Within LDA+SOC, GeBi₂Te₄ (R3m) (remark: doubtful: it includes the strain energy of another functional's geometry) is found to have a formation energy per atom of -0.07 eV per atom. Experiment gives GeBi2Te4 (alloy, R-3m) a formation enthalpy of -114 kJ/mol (quantitative DTA).
orthorhombic WTe₂ was studied in r2SCAN+D3(BJ), where its formation energy per atom equals -0.12 eV per atom. As measured, it has a formation enthalpy of -38 kJ/mol, or -0.131 eV/atom (single crystal, 298.15 K, fluorine combustion calorimetry).